First-principles data

beta-MgMoO4 (C2/m), Si substituting for Mg (site 2 of 2), 1 in 4 by DD-r2SCANH => calculated widest gap near the Fermi level 2.285 eV, calculated gap between filled and empty levels 1.887 eV, net spin moment of the cell 0.000 μB, largest spin moment on one atom 0.745 μB; vs observed: undoped MgMoO4 (C2/m): band gap = 4.97 eV (single crystal, optical absorption edge)
CuBiSF2 (No. 63) by DD-r2SCANH+SOC => calculated widest gap near the Fermi level 2.801 eV, calculated gap between filled and empty levels 2.801 eV